[hybrid DFT (HSE06)] PdGa [Pm-3m, No. 221]: mean atomic volume = 14.7 Å3/atom; vs measured: PdGa (P213): volume = 14.68 Å³/atom (295 K, diffraction)
[DFT (r2SCAN)] Sc4SbAsS2 [R-3m, No. 166], SL with (m, n) = (2, 2): mean atomic volume = 20.2 Å3/atom
[GFN1-xTB (tight binding)] Ti2SeS [P-6m2, No. 187], SL with (m, n) = (1, 1): mean atomic volume = 16.9 Å3/atom
[DFT (r2SCAN)] MgAu3 [Pmmn, No. 59]: mean atomic volume = 17.3 Å3/atom; vs measured: MgAu3 (Cmcm): volume = 16.92 Å³/atom (diffraction)
[DFT-PBEsol] Ca3SiO [Pm-3m, No. 221]: mean atomic volume = 20.2 Å3/atom; vs measured: Ca3SiO (Pnma): volume = 20.98 Å³/atom (diffraction)
[DFT-PBEsol] PtAuIn3 [P2/m, No. 10], SL with (m, n) = (1, 1): mean atomic volume = 20.9 Å3/atom
[PET-OMat-S (machine-learned potential)] K2BrCl [P4/nmm, No. 129], SL with (m, n) = (2, 2): mean atomic volume = 35.2 Å3/atom
[SevenNet-l3i5 (machine-learned potential)] Sr3Zn [P4/mmm, No. 123]: mean atomic volume = 43.4 Å3/atom
[SevenNet-l3i5 (machine-learned potential)] Zn2C [Fm-3m]: mean atomic volume = 11.3 Å3/atom
[DFT (r2SCAN)] CoNi3Ge2 [P4mm, No. 99]: mean atomic volume = 11.9 Å3/atom
[DFT (r2SCAN)] NaInAs [C2/m, No. 12]: mean atomic volume = 26.9 Å3/atom
[SevenNet-l3i5 (machine-learned potential)] Si4N4SO [Cm]: mean atomic volume = 12.8 Å3/atom
[DFT (r2SCAN)] CsScCdS3 [Cmcm]: mean atomic volume = 27.0 Å3/atom
[PET-OMat-S (machine-learned potential)] Au3GaSe4 [I-42m, No. 121]: mean atomic volume = 25.8 Å3/atom
[DFT (r2SCAN)] TiRu3Al2 [Cmmm, No. 65]: mean atomic volume = 13.7 Å3/atom
[PET-OMat-S (machine-learned potential)] TiGeO4 [P21, No. 4], SL with (m, n) = (2, 2): mean atomic volume = 19.6 Å3/atom
[GFN1-xTB (tight binding)] 3R-NbS2 (remark: doubtful: it relaxed to a cell whose proportions differ from the given one's by over 8%): mean atomic volume = 15.9 Å3/atom
[DFT (r2SCAN)] HfZrCdC [Amm2, No. 38], SL with (m, n) = (1, 1): mean atomic volume = 17.4 Å3/atom
[DFT (r2SCAN)] Rb2Cu2SSe [Amm2]: mean atomic volume = 31.5 Å3/atom
[PET-MAD-S 1.6 (machine-learned potential)] MgHfNbC [P2/m, No. 10], SL with (m, n) = (1, 1): mean atomic volume = 16.9 Å3/atom
[PET-OMat-S (machine-learned potential)] SrMgPH [P-6m2, No. 187] (remark: doubtful: the cell's symmetry or starting geometry may have kept it from a lower structure): mean atomic volume = 18.7 Å3/atom
[DFT (r2SCAN)] chalcopyrite MgSiP2: mean atomic volume = 20.8 Å3/atom; vs measured: volume = 20.65 Å³/atom (diffraction)
[MACE-MPA-0 (machine-learned potential)] Pd3AuIn [C2/c, No. 15]: mean atomic volume = 16.8 Å3/atom
[PET-OMat-S+D3(BJ) (machine-learned potential)] LiTlBr2Cl2 [Cm, No. 8], SL with (m, n) = (1, 1): mean atomic volume = 26.0 Å3/atom